DFT results

Ba<sub>2</sub>ZrTiO<sub>6</sub> (Pmm2), -3% biaxial strain in the (001) plane | SevenNet-0+D3(BJ) (machine-learned potential) | strain energy E<sub>s</sub>: 24.63 meV/atom | ⟨σ<sub>∥</sub>⟩ (tension positive): -8.806 GPa
Pb<sub>3</sub>ICl<sub>5</sub>, two-dimensional crystal | DFT (PBEsol) | calculated E<sub>gap</sub>: 2.83 eV
cubic GaAs, +2% uniaxial strain along [110] | bond-order (force field) | mean atomic volume: 22.9 Å^3/atom; vs observed: unstrained GaAs (F-43m): volume 22.59 Å³/atom (diffraction)
CaGaScN2 (R3m) | PET-MAD-S 1.6 (machine-learned potential) | enthalpy of formation: -1.17 eV atom⁻¹
Hf<sub>3</sub>Ti<sub>2</sub>Ga<sub>3</sub> (P6<sub>3</sub>/mcm), +1.6% biaxial strain in the (0001) plane | BLYP (remark: doubtful) | D(E) averaged from about 0.4 eV below to about 0.4 eV above E<sub>F</sub>: 0.939 states/eV per atom
rock-salt InAs (Fm-3m) | PBE+rVV10L | mean atomic volume: 23.4 Å^3/atom; vs observed: InAs (F-43m): volume 27.79 Å³/atom (diffraction)
Hf<sub>5</sub>NbN<sub>6</sub> (P-3m1) | r2SCAN meta-GGA (remark: doubtful) | enthalpy of formation: -1.86 eV atom⁻¹
FeRhAl<sub>2</sub> (Fm-3m) | r2SCAN meta-GGA | incompressibility: 204 GPa
ZrS<sub>2</sub> (P4<sub>2</sub>/nmc) | DFT (PBE) (remark: without LO-TO splitting) | maximum zone-center phonon frequency (no LO-TO splitting): 361 cm^-1; vs observed: ZrS2 (1T trigonal (phase I), P-3m1): highest zone-centre phonon 332.7 cm⁻¹ (powder, Raman scattering)
HfWO5 (Pm), +3% biaxial strain in the (100) plane, other dimensions held | PET-OMat-S (machine-learned potential) | strain energy E<sub>s</sub>: 27.32 meV/atom | ⟨σ<sub>∥</sub>⟩ (tension positive): 9.809 GPa
AgLiCu<sub>2</sub>Te<sub>2</sub> (P-3m1) | PET-OMAD-S (machine-learned potential) | incompressibility: 59 GPa
WMo<sub>3</sub>Te<sub>8</sub> (Imm2), +1.2% uniaxial strain along [010] | rev-vdW-DF2 | length of lattice vector a: 3.532 Å | unit cell dimension b: 28.47 Å | unit cell dimension c: 6.118 Å | volumetric mass density: 8.056 g/cm3 | mean nearest-neighbor separation: 2.733 Å | shortest W–neighbor distance in the first coordination shell: 2.734 Å
HgBa<sub>2</sub>CuO<sub>4</sub> (P4/mmm), -1.5% biaxial strain in the (001) plane | MACE-MPA-0 (machine-learned potential) | strain energy E<sub>s</sub>: 4.097 meV/atom | ⟨σ<sub>∥</sub>⟩ (tension positive): -2.354 GPa
GaVCGe (P3m1), at 4.5 GPa | DFT (PBEsol) | calculated E<sub>gap</sub>: 0.00 eV
Cd4SSe3 (P4/mmm) | rVV10 | mean atomic volume: 23.3 Å^3/atom
TiZr<sub>2</sub>NbSi<sub>4</sub> (Pmm2) | PET-OMat-S (machine-learned potential) | enthalpy of formation: -0.48 eV atom⁻¹